DFT results

GFN1-xTB (tight binding) run on Al5As2P2Sb (Imm2) finished: isotropic aggregate V_P = 5.560 km/s, speed of sound (shear waves, polycrystal) = 2.915 km/s, Debye temperature (elastic) = 346.5 K
PBEsol run on Li10CuAgO8 (C2/m) finished: isotropic aggregate V_P = 6.680 km/s, speed of sound (shear waves, polycrystal) = 3.711 km/s, Debye temperature (elastic) = 575.8 K
PET-MAD-S 1.6+D3(BJ) (machine-learned potential) run on In8AsP2Sb5 (Cm) finished: isotropic aggregate V_P = 3.790 km/s, speed of sound (shear waves, polycrystal) = 1.993 km/s, Debye temperature (elastic) = 210.9 K
PBEsol run on Ir6Rh6Ti3Al (Fmm2) finished: isotropic aggregate V_P = 5.765 km/s, speed of sound (shear waves, polycrystal) = 3.179 km/s, Debye temperature (elastic) = 439.2 K
r²SCAN run on Sn2GeTe2Se2 (C2/m) finished: isotropic aggregate V_P = 3.374 km/s, speed of sound (shear waves, polycrystal) = 1.670 km/s, Debye temperature (elastic) = 183.1 K
r²SCAN run on MnCuIn2 (P4/mmm) finished: isotropic aggregate V_P = 3.570 km/s, speed of sound (shear waves, polycrystal) = 1.783 km/s, Debye temperature (elastic) = 229.3 K
PBEsol run on FeRhCu2 (I-4m2) finished: isotropic aggregate V_P = 5.458 km/s, speed of sound (shear waves, polycrystal) = 2.724 km/s, Debye temperature (elastic) = 396.9 K
PET-MAD-S 1.6 (machine-learned potential) run on fluorite-type radium fluoride finished: isotropic aggregate V_P = 3.516 km/s, speed of sound (shear waves, polycrystal) = 1.755 km/s, Debye temperature (elastic) = 207.7 K
PET-MAD-S 1.6 (machine-learned potential) run on In5GaAsPSb4 (Cm) finished: isotropic aggregate V_P = 3.805 km/s, speed of sound (shear waves, polycrystal) = 2.072 km/s, Debye temperature (elastic) = 218.8 K
HSE06 run on Ta5VCr2 (I4/mmm) finished: isotropic aggregate V_P = 4.253 km/s, speed of sound (shear waves, polycrystal) = 1.458 km/s, Debye temperature (elastic) = 196.6 K
PBEsol run on TaTiMoPt (I4/mmm) finished: isotropic aggregate V_P = 4.958 km/s, speed of sound (shear waves, polycrystal) = 2.421 km/s, Debye temperature (elastic) = 322.3 K
MACE-MPA-0 (machine-learned potential) run on Al4Ga3B3P8As2 (Cm) finished: isotropic aggregate V_P = 6.432 km/s, speed of sound (shear waves, polycrystal) = 3.447 km/s, Debye temperature (elastic) = 434.3 K
PBEsol run on La2Pd2ZnSn (Pmc21) finished: isotropic aggregate V_P = 3.658 km/s, speed of sound (shear waves, polycrystal) = 1.581 km/s, Debye temperature (elastic) = 189.3 K
PET-OMat-S (machine-learned potential) run on RuCo2Al (Fm-3m) finished: isotropic aggregate V_P = 5.663 km/s, speed of sound (shear waves, polycrystal) = 2.643 km/s, Debye temperature (elastic) = 382.2 K
PET-OMAD-S (machine-learned potential) run on GaB4As2P2Sb (P1) finished: isotropic aggregate V_P = 6.935 km/s, speed of sound (shear waves, polycrystal) = 4.208 km/s, Debye temperature (elastic) = 562.0 K
PET-OMat-S (machine-learned potential) run on TiRuFeGe (F-43m) finished: isotropic aggregate V_P = 6.458 km/s, speed of sound (shear waves, polycrystal) = 3.565 km/s, Debye temperature (elastic) = 500.6 K
PET-OMat-S (machine-learned potential) run on Au3TaSe4 (P-43m) finished: isotropic aggregate V_P = 2.409 km/s, speed of sound (shear waves, polycrystal) = 1.254 km/s, Debye temperature (elastic) = 134.6 K
PBEsol run on In4GaP4As (Imm2) finished: isotropic aggregate V_P = 4.787 km/s, speed of sound (shear waves, polycrystal) = 2.619 km/s, Debye temperature (elastic) = 298.2 K
PBEsol run on Mn3PtNi4 (Cmmm) finished: isotropic aggregate V_P = 5.325 km/s, speed of sound (shear waves, polycrystal) = 2.747 km/s, Debye temperature (elastic) = 401.4 K
PBEsol run on OsRu2Pd4 (C2/m) finished: isotropic aggregate V_P = 5.648 km/s, speed of sound (shear waves, polycrystal) = 3.080 km/s, Debye temperature (elastic) = 423.9 K
HSE06 run on BeCd3Te4 (P-43m) finished: isotropic aggregate V_P = 3.518 km/s, speed of sound (shear waves, polycrystal) = 1.844 km/s, Debye temperature (elastic) = 194.2 K
MACE-MPA-0 (machine-learned potential) run on Mg2Sc6N (Fm-3m) finished: isotropic aggregate V_P = 5.880 km/s, speed of sound (shear waves, polycrystal) = 3.018 km/s, Debye temperature (elastic) = 362.1 K
PBEsol run on V2IrTe6 (C2/m) finished: isotropic aggregate V_P = 3.973 km/s, speed of sound (shear waves, polycrystal) = 2.295 km/s, Debye temperature (elastic) = 264.8 K
HSE06 run on Ca2Pd2Al4SiGe (Amm2) finished: isotropic aggregate V_P = 6.021 km/s, speed of sound (shear waves, polycrystal) = 3.506 km/s, Debye temperature (elastic) = 435.7 K
PBEsol run on Y2Co2Ga (C2/c) finished: isotropic aggregate V_P = 4.713 km/s, speed of sound (shear waves, polycrystal) = 2.389 km/s, Debye temperature (elastic) = 306.2 K
MACE-MPA-0 (machine-learned potential) run on Co4CuSe8 (F-43m) finished: isotropic aggregate V_P = 3.948 km/s, speed of sound (shear waves, polycrystal) = 2.029 km/s, Debye temperature (elastic) = 250.9 K
PBEsol run on Ba2Sr6Au (Fm-3m) finished: isotropic aggregate V_P = 2.453 km/s, speed of sound (shear waves, polycrystal) = 1.289 km/s, Debye temperature (elastic) = 116.3 K
PET-OMAD-S (machine-learned potential) run on coldwellite (Pd3Ag2S) finished: isotropic aggregate V_P = 4.108 km/s, speed of sound (shear waves, polycrystal) = 1.753 km/s, Debye temperature (elastic) = 236.6 K [experimental value: Debye temperature 230 K (single crystal, calorimetric, T^3 term of low-temperature heat capacity in 1 T)]
LDA run on In6P4SbAs (C222) finished: isotropic aggregate V_P = 4.424 km/s, speed of sound (shear waves, polycrystal) = 2.377 km/s, Debye temperature (elastic) = 264.3 K
PBEsol run on LaSc3Co4Ge2Si2 (I4mm) finished: isotropic aggregate V_P = 4.783 km/s, speed of sound (shear waves, polycrystal) = 2.425 km/s, Debye temperature (elastic) = 319.6 K
PBEsol run on AgPtCu10 (I4/mmm) finished: isotropic aggregate V_P = 4.720 km/s, speed of sound (shear waves, polycrystal) = 2.171 km/s, Debye temperature (elastic) = 317.1 K
PBEsol run on Y2TaNbN4O2 (C2) finished: isotropic aggregate V_P = 6.733 km/s, speed of sound (shear waves, polycrystal) = 3.513 km/s, Debye temperature (elastic) = 507.8 K